First-principles data

[r2SCAN meta-GGA] chalcopyrite copper indium telluride: atomic volume = 30.3 Å³/atom; vs experiment: volume 29.33 Å³/atom (diffraction)